formula	symmetry	case	theory	remark	result	expt.
Na2Pd3O4	Immm	Fe substituting for Pd (site 2 of 2), 1 in 12	PBEsol	-	lattice constant a 3.040 Å; lattice constant b 5.430 Å; lattice constant c 13.19 Å; mean distance from the doped site to its 4 nearest neighbours 1.987 Å; change in volume per atom -0.296 %	-
CoPd6Sb	P4/mmm	-	r2SCAN	-	largest spin moment on one atom 2.389 μB	-
YAuAl	Pnma	Pt substituting for Au, 1 in 8	r2SCAN	-	lattice constant a 7.189 Å; lattice constant b 4.436 Å; lattice constant c 7.751 Å; mean distance from the doped site to its 4 nearest neighbours 2.612 Å; change in volume per atom -0.681 %	-
LiN3(11-20) surface	R-3m, rhombohedral	9.7 Å film	PBEsol	-	ionization potential 5.97 eV	-
Cu2S3Si(110) surface	Cmc2_1, orthorhombic	5.4 Å film	PBEsol	-	surface energy 0.40 J/m2	-
LaNiGeN	P4/nmm	(100) surface, 3.8 Å film	EV93	-	theoretical band gap 0.00 eV	-
Fe3Sn(111) surface	Pm-3m, cubic	4.3 Å film	LDA	doubtful: it includes the strain energy of another functional's geometry	surface energy 1.70 J/m2	-
Ge3RuSr	I4mm, tetragonal	-	optB88-vdW	-	density of states within about 0.4 eV of the Fermi level 0.552 states/eV per atom	-
Ni2Ti3Zr2	C2/m, monoclinic	-	r2SCAN+rVV10	-	volume 16.8 Å³/atom	-
BeCl6SbTl	P3, trigonal	ultrathin sheet, 1 layer	rev-vdW-DF2	doubtful	electron effective mass 2.52 m_e	-
GaMg2MnN4(010) surface	Pmn2_1, orthorhombic	11.4 Å film	HSE06	-	theoretical band gap 1.59 eV	-
Y2Au	Pnma	Cd substituting for Au, 1 in 8	HSE12	-	density of states within about 0.4 eV of the Fermi level 0.552 states/eV per atom	-
La4O12Ti3	R-3, rhombohedral	Ag_Ti (site 2 of 2), 1 in 6	HSE06	-	theoretical widest gap near the Fermi level 1.948 eV; theoretical gap between filled and empty levels 1.948 eV; net spin moment of the cell 1 μB; largest spin moment on one atom 0.650 μB	undoped La4O12Ti3 (R-3): band gap = 3.95 eV (powder, diffuse reflectance onset)
PdTa5	P-1, triclinic	-	HSE06	-	volume 17.5 Å³/atom	-
MgZn3SeTe3	Cm	-	PET-OMAD-S (machine-learned potential)	-	lowest optical phonon at the zone centre (negative if imaginary) 37.48 cm⁻¹	-
Br4Cs2Mg(100) surface	I4/mmm, tetragonal	13.4 Å film	HSE06	-	theoretical band gap 4.36 eV	-